DFT results

MgFePt<sub>2</sub> [P4/mmm, no. 123] (-0.5% (001) biaxial strain) was studied in DFT (r2SCAN), where its unit-cell parameter a equals 2.838 Å, its length of lattice vector c equals 7.270 Å, its density ρ equals 13.33 g/cm^3, its mean NN distance equals 2.681 Å, its smallest first-neighbour distance of magnesium equals 2.763 Å and its first-shell Mg bond distance (max.) equals 2.838 Å.
Within hybrid DFT (HSE06), La<sub>3</sub>Ti<sub>3</sub>Al<sub>2</sub>C<sub>2</sub> [Fmmm, no. 69] (remark: doubtful: the cell and its end members may not have kept one structure) is found to have an energy of mixing ΔE<sub>mix</sub> (reference states: Ti<sub>3</sub>AlC and La<sub>3</sub>AlC, both in space group Pm-3m) of 276.7 meV atom⁻¹.
Cd<sub>3</sub>SnSe<sub>4</sub> [I-42m, no. 121] (-2% [100] uniaxial strain) was studied in DFT (r2SCAN), where its strain energy per atom equals 0.590 meV atom⁻¹ and its σ (uniaxial, tension positive) equals -0.291 GPa.
ZrIr<sub>2</sub>Ga [I4/mmm, no. 139] was studied in HSE12s, where its density of states N(E) averaged over approximately E<sub>F</sub> ± 0.2 eV equals 0.189 states/eV per atom and its Fermi-surface average of v<sub>F</sub> equals 10.04 10⁵ m/s.
Sn3VS7Te [P3m1] (on the lattice of Sn3ZrS7Te) was studied in rVV10+SOC, where its net magnetization equals 0.1 μB per atom.
AgTeF6 [Fm-3m] (+1.6% biaxial strain in the (111) plane) was studied in DFT (r2SCAN), where its density of states N(E) averaged over approximately E<sub>F</sub> ± 0.2 eV equals 0.179 states/eV per atom, its strain energy per atom equals 0.556 meV atom⁻¹ and its ⟨σ<sub>∥</sub>⟩ (tension positive) equals 0.282 GPa.
Pb4SSe2Te [P2/m] (+1.6% biaxial strain in the (001) plane, other dimensions held) was studied in HISS+SOC, where its computed band gap E<sub>g</sub> equals 0.0 eV.
Within HSEsol, Mo4Al3 [P6/mmm] (on the lattice of Nb4Al3) is found to have a computed band gap E<sub>g</sub> of 0.0 eV.
RbCdGaBr<sub>6</sub> [P312, no. 149] was studied in DFT (PBEsol), where its conduction-band effective mass equals 0.55 m0.
Within hybrid DFT (HSE06), Li<sub>2</sub>PtO<sub>3</sub> [C2/m, no. 12] (+1.5% [100] uniaxial strain) is found to have a computed band gap E<sub>g</sub> of 3.7 eV. Experiment gives unstrained Li2PtO3 (C2/m) a band gap of 2.3 eV (UV-visible reflectance).
Sn<sub>2</sub>SSe<sub>3</sub> [C2, no. 5] was studied in PET-OMat-S (machine-learned potential), where its lowest Γ-point phonon frequency excluding acoustic modes (imaginary reported as negative) equals 34.13 1/cm, its mean κ<sub>lat</sub> (T = 300 K) equals 0.982 W/(m K) and its lattice thermal conductivity (κ<sub>xx</sub> + κ<sub>yy</sub> + κ<sub>zz</sub>)/3 at 300 K with one isotope per element equals 0.992 W/(m K).
Hg3Se2Te [P3m1] was studied in DFT (r2SCAN), where its volume per atom equals 32 Å³ per atom.
Within DFT (PBEsol), Hf2GaO [P63/mmc] is found to have a compression modulus of 163 GPa.
Within DFT (r2SCAN), Cd4S3Se [Cm] is found to have a volume per atom of 26 Å³ per atom.
Zn2SeTe [P3m1] was studied in DFT-LDA, where its directional harmonic mean hole mass ⟨1/m<sub>h</sub>*⟩⁻¹ equals 0.230 m0.
Within DFT-LDA, AgCuC<sub>2</sub> [C2/m, no. 12] (remark: doubtful: it includes the strain energy of another functional's geometry) is found to have an E<sub>form</sub> of 1.9 eV atom⁻¹.
Within optB88-vdW, Fr<sub>4</sub>AgBr<sub>3</sub> [Cmmm, no. 65] is found to have a volume per atom of 51 Å³ per atom.
Within DFT (r2SCAN), Pt<sub>2</sub>NiGe [Fmmm, no. 69] (remark: doubtful) is found to have a ρ(300 K) of 49 μΩ cm.
Within r²SCAN+D3(BJ), Ca<sub>2</sub>CdIBr<sub>5</sub> [Cm, no. 8] (+2.4% [010] uniaxial strain) is found to have a first-shell Cd bond distance (max.) of 2.969 Å and a mean transverse strain ε<sub>trans</sub> of -0.662 %.
Ag<sub>2</sub>InGaSeTe<sub>3</sub> [P1, no. 1] was studied in DFT (r2SCAN), where its directional harmonic mean hole mass ⟨1/m<sub>h</sub>*⟩⁻¹ equals 0.182 m0, its highest Γ-point phonon frequency of the simulation cell equals 218.1 1/cm and its energy of mixing ΔE<sub>mix</sub> (reference states: Ag<sub>2</sub>In<sub>2</sub>SeTe<sub>3</sub> and Ag<sub>2</sub>Ga<sub>2</sub>SeTe<sub>3</sub>, both in space group C2) equals 1.275 meV atom⁻¹.
Within DFT (r2SCAN), half-Heusler ScPtBi is found to have a volume per atom of 23 Å³ per atom.
HgSbP [Cm, no. 8] (+1.6% [010] uniaxial strain, lateral dimensions fixed) was studied in DFT (r2SCAN), where its computed band gap E<sub>g</sub> equals 0.0 eV.
Within DFT (r2SCAN), MgIr<sub>3</sub> [Imm2, no. 44] (P = 3 GPa) is found to have a density of states N(E) averaged over approximately E<sub>F</sub> ± 0.2 eV of 0.436 states/eV per atom and a Fermi-surface average of v<sub>F</sub> of 5.918 10⁵ m/s.
BeCuInSe3 [Cm] was studied in DFT (r2SCAN), where its shear modulus (VRH average) equals 30.24 GPa, its polycrystalline Young's modulus (Hill) equals 78.75 GPa, its Voigt-Reuss-Hill Poisson ratio ν<sub>VRH</sub> equals 0.302, its polycrystalline longitudinal sound velocity equals 4.459 km/s and its transverse acoustic velocity v<sub>T</sub> in polycrystalline form equals 2.374 km/s.
SrNi<sub>2</sub>Si<sub>2</sub>N [I4/mmm, no. 139] was studied in r²SCAN-L, where its volume per atom equals 15 Å³ per atom.
In5B2Sb7 [I-4m2] was studied in DFT-LDA, where its density of states N(E) averaged over approximately E<sub>F</sub> ± 0.4 eV equals 0.154 states/eV per atom.
SnGe<sub>5</sub>Si<sub>2</sub> [Cmm2, no. 35] (+3% (001) biaxial strain) was studied in vdW-DF2, where its volume per atom equals 28 Å³ per atom.
TaIrSi [F-43m, no. 216] (-1.5% (001) biaxial strain) was studied in PET-MAD-S 1.6 (machine-learned potential), where its mean κ<sub>lat</sub> (T = 300 K) equals 57.85 W/(m K), its 300 K lattice thermal conductivity (LTC) transverse to the c axis equals 56.60 W/(m K), its c-axis lattice thermal conductivity at 300 K equals 60.35 W/(m K) and its lattice thermal conductivity (κ<sub>xx</sub> + κ<sub>yy</sub> + κ<sub>zz</sub>)/3 at 300 K with one isotope per element equals 58.48 W/(m K).
Within SG4, TaVW<sub>2</sub> [P2/m, no. 10] is found to have an E<sub>form</sub> of 0.0 eV atom⁻¹.
Within DFT (PBEsol), Co<sub>4</sub>CuAgAl<sub>4</sub> [Pm, no. 6] is found to have an energy of mixing ΔE<sub>mix</sub> (reference states: Co<sub>2</sub>AgAl<sub>2</sub> and Co<sub>2</sub>CuAl<sub>2</sub>, both in space group R3m) of 1.570 meV atom⁻¹, a Voigt-Reuss-Hill Poisson ratio ν<sub>VRH</sub> of 0.338, a polycrystalline longitudinal sound velocity of 5.635 km/s, a transverse acoustic velocity v<sub>T</sub> in polycrystalline form of 2.790 km/s and a Debye temperature from elastic wave velocities of 401.4 K.
Cd<sub>2</sub>GeSe<sub>4</sub> [I-42m, no. 121] was studied in DFT (PBEsol), where its E<sub>form</sub> equals -0.4 eV atom⁻¹.
Sc2Co3Pt [R-3m] was studied in DFT (r2SCAN), where its lowest Γ-point phonon frequency excluding acoustic modes (imaginary reported as negative) equals 112.8 1/cm.